Simulation summary

MnHgSSe in P3m1 was studied in RPBE (remark: doubtful), where its average DOS within approximately ±0.2 eV of the Fermi level equals 0.040 states/eV per atom and its near-EF spin polarization equals 38.75 %.
Within GGA-PBE, TiTaO4 in Cmmm is found to have an a-axis length of 6.678 Å, a b-axis length of 6.814 Å, a cell parameter along the c axis of 3.022 Å, a ρ of 7.071 g/cm3, a mean nearest-neighbour distance of 2.018 Å and a minimum first-shell distance around Ta of 2.011 Å.
Hg4ZnS5 in R3m was studied in PBE+D3, where its computed bandgap equals 0.0 eV.
Within GGA-PBE, VTiW2O8 in Pmmm (remark: doubtful) is found to have a longest Ti bond length in the first coordination shell of 2.002 Å.
Within PET-OMat-S+D3(BJ) (machine-learned potential), ordered ZnSe0.2Te0.8 in Imm2 is found to have a V/N of 27 Å^3/atom.
Within r2SCAN meta-GGA, HfO2 in P42/nmc is found to have a computed bandgap of 5.3 eV. In the lab, HfO2 (phase not stated) shows a band gap of 5.5 eV (bulk).
BiNbLi2O6 in R3 (R3 order with 54% unlike pairs) was studied in MACE-MPA-0+D3(BJ) (machine-learned potential), where its configurational energy relative to the ordered R3 structure containing 46% unlike pairs equals 44.52 meV/atom.
InAl2 in I4/mmm was studied in PET-OMAD-S (machine-learned potential), where its incompressibility equals 57 GPa.
Within GGA-PBEsol, ScSbGe2Te2 in P4mm (-0.5% biaxial strain in the (001) plane) is found to have a strain perpendicular to the (001) plane of 0.463 %.
Within PET-OMat-S (machine-learned potential), ordered Si2.5Ge0.5C2 in Imm2 (remark: without LO-TO splitting) is found to have an ω_max(Γ) of 796 cm^-1.
Within PW91, ZrS2 in Fm-3m is found to have a computed bandgap of 0.0 eV. Experiment gives ZrS2 (phase not stated) a band gap of 1.7 eV (bulk).
Within r2SCAN meta-GGA, Cd2Ge2N3Cl3 in R3 is found to have a directional harmonic mean hole mass ⟨1/mh*⟩⁻¹ of 0.962 m₀.
TaN in P63mc was studied in GGA-PBE, where its V/N equals 13 Å^3/atom. As measured, TaN (P6/mmm) has a volume of 11.31 Å³/atom (diffraction).
Within r2SCAN meta-GGA, ordered Ta0.5Nb0.5N in C2/m (at 1.5 GPa) is found to have an average DOS within approximately ±0.2 eV of the Fermi level of 0.299 states/eV per atom.
Within PBE+D3(BJ), Li in Im-3m (started as bcc) is found to have an average DOS within approximately ±0.4 eV of the Fermi level of 0.483 states/eV per atom.
Within GGA-PBE, WGaAl5O12 in P1 (on the lattice of Al5InWO12) is found to have a computed minimum vertical band gap of 3.040 eV.